Computed values

La2FeScSe6 (Fm-3m, #225), at 2 GPa by PBEsol → cell parameter a 9.621 Å, density ρ 6.357 g cm⁻³, average nearest-neighbor distance 2.541 Å, minimum first-shell coordination distance d_min of Fe 2.298 Å, distance from iron to the furthest atom in its first coordination sphere 2.298 Å, change in cell volume -2.316 %
Mn3PtPdNi7 (Pmmm, #47) by PBEsol → cell parameter a 3.644 Å, lattice constant b 3.662 Å, length of lattice vector c 10.49 Å, density ρ 10.41 g cm⁻³, average nearest-neighbor distance 2.489 Å, minimum first-shell coordination distance d_min of Pd 2.583 Å
MoFeB2 (Pnma, #62) by r2SCAN → cell parameter a 5.223 Å, lattice constant b 3.184 Å, length of lattice vector c 8.815 Å, density ρ 7.857 g cm⁻³, average nearest-neighbor distance 1.976 Å
FeNi2Au (R-3m), -0.75% biaxial strain in the (0001) plane by r2SCAN → cell parameter a 2.691 Å, length of lattice vector c 24.77 Å, density ρ 11.87 g cm⁻³, average nearest-neighbor distance 2.495 Å, minimum first-shell coordination distance d_min of Au 2.691 Å, distance from gold to the furthest atom in its first coordination sphere 2.743 Å
In3Al2GaN5As (Cm, #8), -1% uniaxial strain along [010] by r2SCAN → cell parameter a 13.09 Å, lattice constant b 3.370 Å, length of lattice vector c 8.340 Å, density ρ 5.784 g cm⁻³, average nearest-neighbor distance 2.036 Å, minimum first-shell coordination distance d_min of Ga 2.030 Å
MoCu2B4 (Immm), +1.5% uniaxial strain along [010] by r2SCAN → cell parameter a 3.040 Å, lattice constant b 3.249 Å, length of lattice vector c 12.69 Å, density ρ 7.054 g cm⁻³, average nearest-neighbor distance 1.948 Å, minimum first-shell coordination distance d_min of Cu 2.148 Å
CrPTe3 (C2/m), -2% biaxial strain in the (001) plane by rev-vdW-DF2 → cell parameter a 6.726 Å, lattice constant b 11.49 Å, length of lattice vector c 7.185 Å, density ρ 5.867 g cm⁻³, average nearest-neighbor distance 2.553 Å, minimum first-shell coordination distance d_min of Cr 2.698 Å
Co4Ga3Ge (P4/mmm, #123) by PBEsol → cell parameter a 2.843 Å, length of lattice vector c 11.47 Å, density ρ 9.274 g cm⁻³, average nearest-neighbor distance 2.455 Å
In3Ga2P2As3 (Cm, #8) by r2SCAN → cell parameter a 13.71 Å, lattice constant b 4.123 Å, length of lattice vector c 10.13 Å, density ρ 5.125 g cm⁻³, average nearest-neighbor distance 2.478 Å, lattice angle β of the conventional cell 119.3 deg
PdGaF6 (P-1, #2) by r2SCAN → cell parameter a 4.911 Å, lattice constant b 4.923 Å, length of lattice vector c 5.316 Å, density ρ 4.985 g cm⁻³, average nearest-neighbor distance 1.905 Å
Lu3PBi2 (P-3m1, #164), -1.5% biaxial strain in the (0001) plane by r2SCAN → cell parameter a 4.125 Å, length of lattice vector c 10.64 Å, density ρ 10.31 g cm⁻³, average nearest-neighbor distance 2.925 Å, minimum first-shell coordination distance d_min of P 2.810 Å, distance from phosphorus to the furthest atom in its first coordination sphere 2.810 Å
beta-MoSi2 (P6222), -1.5% uniaxial strain along [0001] by HSE06 → cell parameter a 4.590 Å, length of lattice vector c 6.450 Å, density ρ 6.440 g cm⁻³, average nearest-neighbor distance 2.519 Å, minimum first-shell coordination distance d_min of Mo 2.532 Å, distance from molybdenum to the furthest atom in its first coordination sphere 2.675 Å; vs measured: unstrained MoSi2 (CrSi2 type, hexagonal, P6222): a = 4.596, c = 6.55 Å (300 K); unstrained MoSi2 (β, CrSi2 type, P6222): density 6.32 g/cm³
Cs2BaSrTe2F2 (P4mm), at 1.5 GPa by HSE06 → cell parameter a 4.864 Å, length of lattice vector c 10.65 Å, density ρ 5.164 g cm⁻³, average nearest-neighbor distance 3.067 Å, minimum first-shell coordination distance d_min of Ba 2.682 Å, distance from barium to the furthest atom in its first coordination sphere 2.682 Å
PdS2Br6 (P-1), at 2 GPa by r2SCAN+rVV10 → cell parameter a 3.963 Å, lattice constant b 7.305 Å, length of lattice vector c 8.455 Å, density ρ 4.674 g cm⁻³, average nearest-neighbor distance 2.272 Å, minimum first-shell coordination distance d_min of S 2.192 Å
NbCrPt6 (P4/mmm) by PBEsol → cell parameter a 3.919 Å, length of lattice vector c 7.813 Å, density ρ 18.21 g cm⁻³, average nearest-neighbor distance 2.762 Å
Mn2CoPt2Pd3 (Amm2, #38), at 20 GPa by PBEsol → cell parameter a 3.686 Å, lattice constant b 7.459 Å, length of lattice vector c 7.412 Å, density ρ 14.31 g cm⁻³, average nearest-neighbor distance 2.572 Å, minimum first-shell coordination distance d_min of Pd 2.555 Å
Ca2Ga2O5 (Ima2) by r2SCAN → cell parameter a 14.62 Å, lattice constant b 5.589 Å, length of lattice vector c 5.365 Å, density ρ 4.539 g cm⁻³, average nearest-neighbor distance 1.979 Å, minimum first-shell coordination distance d_min of Ga 1.825 Å
Rb2CdGeSe4 (I-4), I-4 order with 100% unlike pairs by HSE06 → cell parameter a 7.707 Å, length of lattice vector c 8.893 Å, density ρ 4.224 g cm⁻³, average nearest-neighbor distance 2.688 Å
Zn7S5Se2 (R-3m, #166), at 4 GPa by r2SCAN → cell parameter a 3.582 Å, length of lattice vector c 61.62 Å, density ρ 5.644 g cm⁻³, average nearest-neighbor distance 2.522 Å, ⟨dNN⟩ (Zn site, 6-fold coordination) 2.536 Å
Ni4SnSiO8 (F-43m), spins parallel by PBEsol → cell parameter a 8.272 Å, density ρ 5.979 g cm⁻³, average nearest-neighbor distance 1.870 Å
Fe4CoNi3B4 (Amm2, #38) by r2SCAN → cell parameter a 7.174 Å, lattice constant b 4.163 Å, length of lattice vector c 7.120 Å, density ρ 7.834 g cm⁻³, average nearest-neighbor distance 2.114 Å
CuFeF4 (Pbcn, #60) by PBE+U → cell parameter a 4.640 Å, lattice constant b 12.79 Å, length of lattice vector c 4.965 Å
Pd4Pt4Si3Ge (I4mm, #107) by PBEsol → cell parameter a 5.363 Å, length of lattice vector c 12.50 Å, density ρ 12.59 g cm⁻³, average nearest-neighbor distance 2.359 Å
PdNiGe2 (P2_1/m, #11), -2.4% uniaxial strain along [001] by r2SCAN → cell parameter a 5.577 Å, lattice constant b 3.556 Å, length of lattice vector c 5.905 Å, density ρ 8.802 g cm⁻³, average nearest-neighbor distance 2.388 Å, minimum first-shell coordination distance d_min of Pd 2.497 Å
Nb2Co3Al3 (P4mm, #99), +0.75% uniaxial strain along [110] by r2SCAN → cell parameter a 3.827 Å, length of lattice vector c 7.472 Å, density ρ 6.730 g cm⁻³, average nearest-neighbor distance 2.558 Å, minimum first-shell coordination distance d_min of Co 2.462 Å, distance from cobalt to the furthest atom in its first coordination sphere 2.749 Å
CS2 (Cmce, #64), at 1 GPa by HSE06+D3 → cell parameter a 6.199 Å, lattice constant b 5.309 Å, length of lattice vector c 9.117 Å, density ρ 1.685 g cm⁻³, average nearest-neighbor distance 1.541 Å, minimum first-shell coordination distance d_min of S 1.541 Å; vs measured: CS2 (Cmce): a = 6.344, b = 5.524, c = 8.997 Å (single crystal, 143 K, single-crystal X-ray diffraction, on the paper's own axes); CS2 (Cmce) at ambient pressure: density 1.554 g/cm³
Hf3ZrPd4Ge4 (Pm), +0.5% biaxial strain in the (001) plane by r2SCAN → cell parameter a 6.698 Å, lattice constant b 3.959 Å, length of lattice vector c 7.675 Å, density ρ 10.96 g cm⁻³, average nearest-neighbor distance 2.610 Å, minimum first-shell coordination distance d_min of Hf 2.762 Å
WGaP (C2, #5), +4.5% biaxial strain in the (001) plane by r2SCAN → cell parameter a 4.769 Å, lattice constant b 9.267 Å, length of lattice vector c 6.253 Å, density ρ 10.27 g cm⁻³, average nearest-neighbor distance 2.475 Å, minimum first-shell coordination distance d_min of P 2.415 Å
HfSi5N8 (I-4) by HSE06 → cell parameter a 6.648 Å, length of lattice vector c 6.576 Å, density ρ 4.925 g cm⁻³, average nearest-neighbor distance 1.751 Å, minimum first-shell coordination distance d_min of N 1.702 Å, distance from nitrogen to the furthest atom in its first coordination sphere 1.807 Å
Fe2Co3Pt (P-3m1, #164), +2.4% uniaxial strain along [0001] by PBEsol → cell parameter a 3.986 Å, length of lattice vector c 5.131 Å, density ρ 11.37 g cm⁻³, average nearest-neighbor distance 2.410 Å, minimum first-shell coordination distance d_min of Co 2.351 Å, distance from cobalt to the furthest atom in its first coordination sphere 2.731 Å
CuAu5 (C2/m, #12) by r2SCAN → cell parameter a 9.710 Å, lattice constant b 2.934 Å, length of lattice vector c 7.610 Å, density ρ 17.42 g cm⁻³, average nearest-neighbor distance 2.734 Å, lattice angle β of the conventional cell 112.8 deg
C4H10F4GeS2 (P2_1/c, #14), at 4.5 GPa by r2SCAN+D3(BJ) → cell parameter a 6.555 Å, lattice constant b 10.75 Å, length of lattice vector c 11.18 Å, density ρ 2.520 g cm⁻³, average nearest-neighbor distance 1.316 Å, minimum first-shell coordination distance d_min of C 1.081 Å; vs measured: C4H10F4GeS2 (P21/c): a = 7.115, b = 11.182 Å (single crystal, 120 K, single-crystal X-ray diffraction, on the paper's own axes)